Computed values

Task: estimate the r²SCAN+SOC result for copper (Cu).
Answer: volume 11.4 Å³ per atom
Measurements on it find a volume of 11.58 Å³/atom (diffraction).

Task: estimate the PBEsol result for ordered Sn0.25Ge0.75O2 (Immm) (-0.8% uniaxial strain along [010]).
Answer: me* 0.21 m₀

Task: estimate the PBE result for Cd2ZnS2Se (Imm2) (-1.6% biaxial strain in the (010) plane).
Answer: calculated minimum vertical band gap 0.864 eV

Q: What does EAM (force field) give for the Co-Pd-Pt compound CoPd2Pt (P2/m) (remark: without LO-TO splitting)?
A: The highest phonon wavenumber at q = 0 (without LO–TO splitting) is 248 1/cm.

Task: estimate the PBEsol result for AgFeF4 (Cmmm) (-1.5% uniaxial strain along [100], other dimensions held).
Answer: maximum atom-resolved spin moment 3.953 μB, strain energy 1.989 meV per atom and uniaxial stress (+ tensile, − compressive) -2.400 GPa

Q: What does SevenNet-0 (machine-learned potential) give for ordered Sc0.5Al0.5N (I4_1/amd) (-0.8% biaxial strain in the (001) plane)?
A: The volume is 10.1 Å³ per atom.

Q: What does PBE give for a freestanding sheet of ordered WS1.5Se0.5 (+2% biaxial strain in its plane) (remark: doubtful)?
A: The ionisation energy is 5.64 eV.

Q: What does LDA give for AgIn (P3m1) (+0.8% uniaxial strain along [0001])?
A: The average band velocity magnitude at EF is 9.139 10⁵ m/s.